First-principles data

AlB2-type HoB2 by BEEF-vdW -> ΔEf -0.6 eV per atom
C15 GdFe2 [Fd-3m] by r2SCANh -> net magnetic moment μ 1.1 μB per atom; vs lab value: net moment = 1.31 μB/atom (at 5 K, by SQUID magnetometry, on a polycrystal)
IrS2 [Pnma] by vdW-DF2 -> length of lattice vector a 20.809 Å, lattice constant b 3.694 Å, lattice parameter c 5.871 Å; vs lab value: a = 19.791, b = 3.567, c = 5.624 Å (diffraction, on the paper's own axes)
B1 YbTe by vdW-DF-cx (remark: without LO-TO splitting) -> highest-frequency Γ mode without LO–TO splitting 125 cm⁻¹; vs lab value: zone-centre TO phonon = 98 cm⁻¹ (IR)
K3CdB5O10 [P21/c] by PBE (remark: it relaxed far from the starting structure) -> ΔEf -2.2 eV per atom
SrO2 [I4/mmm] by r2SCAN+D3 -> length of lattice vector a 3.526 Å, lattice parameter c 6.635 Å; vs lab value: a = 5.03 Å (CaC2 type, larger face-centred tetragonal cell)
tetragonal Mn2B [I4/mcm] by LAK -> length of lattice vector a 5.345 Å, lattice parameter c 4.351 Å; vs lab value: a = 5.149, c = 4.209 Å (tetragonal)
ScCu2 [I4/mmm] by MACE-MPA-0 (a learned potential that was trained on PBE), at its own relaxed structure and not DFT's -> ΔEf -0.3 eV per atom